First-principles data

Formula & Space group & Case & experiment & Method & Remark & Result \\
\hline
germanium disulphide (GeS$_{2}$) & Pc, monoclinic & Te substitutional on S ($\mathrm{Te_{S}}$) (site 7 of 12), 1 out of 24 & undoped GeS2 (amorphous): optical gap = 3.15 eV & hybrid DFT (HSE06) & - & calculated widest band gap in the vicinity of the Fermi level 2.967 eV; calculated HOMO-LUMO gap 2.967 eV \\
Ba$_{2}$ZnO$_{3}$ & C2/c, monoclinic & Y substitutional on Ba ($\mathrm{Y_{Ba}}$) (site 1 of 2), 1 out of 8 & - & r2SCAN+D3(BJ) & - & calculated widest band gap in the vicinity of the Fermi level 2.611 eV; calculated HOMO-LUMO gap 0.000 eV \\
Pb4CdS5 & I4 & - & - & hybrid DFT (HSE06) & - & calculated widest band gap in the vicinity of the Fermi level 1.508 eV; calculated HOMO-LUMO gap 1.508 eV \\
K$_{2}$ScBiTe$_{4}$ & P2/m, monoclinic & As substitutional on Te ($\mathrm{As_{Te}}$) (next to 2 Bi, 3 K and 1 Sc), 1 out of 16 & - & DFT (r2SCAN) & - & calculated widest band gap in the vicinity of the Fermi level 1.670 eV; calculated HOMO-LUMO gap 0.000 eV \\
CsGdMnSe$_{3}$ & Cmcm, orthorhombic & neutral Cs-site vacancy ($\mathrm{V_{Cs}}$), simulation box of 36 atoms & - & B3PW91 & not the ground state & calculated widest band gap in the vicinity of the Fermi level 1.606 eV; net μ$_{spin}$ per cell 71 Bohr magnetons; highest spin magnetic moment among all atomic sites 6.889 Bohr magnetons \\
AuGa$_{5}$Te$_{8}$ & C2, monoclinic & - & - & DFT (r2SCAN) & - & calculated widest band gap in the vicinity of the Fermi level 0.221 eV; calculated HOMO-LUMO gap 0.221 eV \\
Ag$_{3}$CuCl$_{4}$ & I$\bar{4}$2m, tetragonal & Pb substitutional on Cu ($\mathrm{Pb_{Cu}}$), 1 out of 4 & - & DFT (r2SCAN) & - & calculated widest band gap in the vicinity of the Fermi level 0.459 eV; calculated HOMO-LUMO gap 0.000 eV \\
magnesium carbodiimide (MgCN$_{2}$) & R$\bar{3}$m, rhombohedral & Se substitutional on N ($\mathrm{Se_{N}}$), 1 out of 32 & - & DSH & - & calculated widest band gap in the vicinity of the Fermi level 3.155 eV; net μ$_{spin}$ per cell 1 Bohr magnetons; highest spin magnetic moment among all atomic sites 0.331 Bohr magnetons \\
Cs$_{2}$CdSnCl$_{6}$ & Fm$\bar{3}$m, cubic & I substitutional on Cl ($\mathrm{I_{Cl}}$), 1 out of 18 & - & hybrid DFT (HSE06) & - & calculated widest band gap in the vicinity of the Fermi level 2.526 eV; calculated HOMO-LUMO gap 2.526 eV \\
GaAl$_{6}$PAs$_{6}$ & R3m, rhombohedral & - & - & GW (G0W0@PBE) & - & calculated widest band gap in the vicinity of the Fermi level 1.953 eV; calculated HOMO-LUMO gap 1.953 eV \\
PbCdSnS$_{3}$ & P3m1, trigonal & - & - & WC & - & calculated widest band gap in the vicinity of the Fermi level 0.410 eV; calculated HOMO-LUMO gap 0.410 eV \\
SrLaAgS$_{2}$Te & Cmcm, orthorhombic & neutral S self-interstitial ($\mathrm{S_{i}}$), simulation box of 36 atoms & - & PBEsol+D3(BJ) & - & calculated widest band gap in the vicinity of the Fermi level 1.151 eV; calculated HOMO-LUMO gap 1.151 eV \\
strontium yttrate (SrY$_{2}$O$_{4}$) & Cmcm, orthorhombic & - & SrY2O4 (Pnma): band gap = 6.1 eV (vacuum-ultraviolet reflectance) & DFT-LDA & - & calculated widest band gap in the vicinity of the Fermi level 2.994 eV; calculated HOMO-LUMO gap 2.994 eV \\
K$_{2}$CdN$_{12}$ & C2/m, monoclinic & neutral Cd self-interstitial ($\mathrm{Cd_{i}}$), simulation box of 45 atoms & - & hybrid DFT (HSE06) & - & calculated widest band gap in the vicinity of the Fermi level 3.516 eV; calculated HOMO-LUMO gap 3.516 eV \\
ZrTiGe2O8 & Cm & - & - & hybrid DFT (HSE06) & - & calculated widest band gap in the vicinity of the Fermi level 4.589 eV; calculated HOMO-LUMO gap 4.589 eV \\
La$_{2}$Pd$_{2}$O$_{5}$ & P4$_{2}$/m, tetragonal & In substitutional on Pd ($\mathrm{In_{Pd}}$), 1 out of 8 & - & hybrid DFT (HSE06) & - & calculated widest band gap in the vicinity of the Fermi level 1.766 eV; calculated HOMO-LUMO gap 1.766 eV; net μ$_{spin}$ per cell 1 Bohr magnetons; highest spin magnetic moment among all atomic sites 0.681 Bohr magnetons \\